Bi2Te3 (R-3m): theory against experiment

Bulk modulus: experiment: 28.1 GPa (powder, equation-of-state fit below 3.2 GPa) | calculated: MACE-MPA-0+D3(BJ) (machine-learned potential) 40 GPa; PET-MAD-S 1.6+D3(BJ) (machine-learned potential) 28.24 GPa; r2SCAN+D4 27.71 GPa; SevenNet-l3i5+D3(BJ) (machine-learned potential) 36.01 GPa; LDA 44.55 GPa; PBEsol 34 GPa; PET-OMat-S+D3(BJ) (machine-learned potential) 41.3 GPa; revPBE+D3(BJ) 41.38 GPa; PBE+D3(BJ) 38.33 GPa; GFN1-xTB (tight binding) 63.2 GPa
Density: experiment: 7.859 g/cm³ (hexagonal, 298 K); 7.5 g/cm³ (solid at its melting point); 7.85 g/cm³ (rhombohedral) | calculated: HSE06+D3 8.21 g/cm³; PBE 7.2 g/cm³; PBEsol 7.9 g/cm³; r²SCAN 7.904 g/cm³; r2SCAN+rVV10 6.98 g/cm³; PBE+D3(BJ) 7.91 g/cm³; PBE+D3 7.89 g/cm³
C13: experiment: 27.04 GPa (single crystal, 300 K, sound velocity); 27 GPa (280 K, ultrasound) | calculated: LDA 33.15 GPa; PET-MAD-S 1.6+D3(BJ) (machine-learned potential) 19.09 GPa; r2SCAN+D4 16.92 GPa; GFN1-xTB (tight binding) 58.46 GPa; SevenNet-l3i5+D3(BJ) (machine-learned potential) 28.43 GPa; revPBE+D3(BJ) 29.2 GPa; PBE+D3(BJ) 27.64 GPa; MACE-MPA-0+D3(BJ) (machine-learned potential) 30.84 GPa; PET-OMat-S+D3(BJ) (machine-learned potential) 33.79 GPa
Cohesive energy: experiment: 2.34 eV per atom (heats of formation) | calculated: PBE 2.7 eV/atom; r2SCAN+rVV10 2.76 eV/atom
C44: experiment: 25 GPa (Brillouin scattering near the c axis) | calculated: revPBE+D3(BJ) 41.19 GPa; PET-OMat-S+D3(BJ) (machine-learned potential) 26.49 GPa; LDA 39.47 GPa; PET-MAD-S 1.6+D3(BJ) (machine-learned potential) 18.88 GPa; GFN1-xTB (tight binding) 33.85 GPa; SevenNet-l3i5+D3(BJ) (machine-learned potential) 24.57 GPa; MACE-MPA-0+D3(BJ) (machine-learned potential) 25.58 GPa; PBE+D3(BJ) 35.27 GPa; r2SCAN+D4 17.65 GPa
C12: experiment: 21.77 GPa (single crystal, 300 K); 21.8 GPa (280 K, ultrasound) | calculated: LDA 22.3 GPa; r2SCAN+D4 18.36 GPa; PET-OMat-S+D3(BJ) (machine-learned potential) 24.52 GPa; PBE+D3(BJ) 18.25 GPa; MACE-MPA-0+D3(BJ) (machine-learned potential) 23.73 GPa; revPBE+D3(BJ) 18.94 GPa; PET-MAD-S 1.6+D3(BJ) (machine-learned potential) 16.78 GPa; GFN1-xTB (tight binding) 38 GPa; SevenNet-l3i5+D3(BJ) (machine-learned potential) 22.36 GPa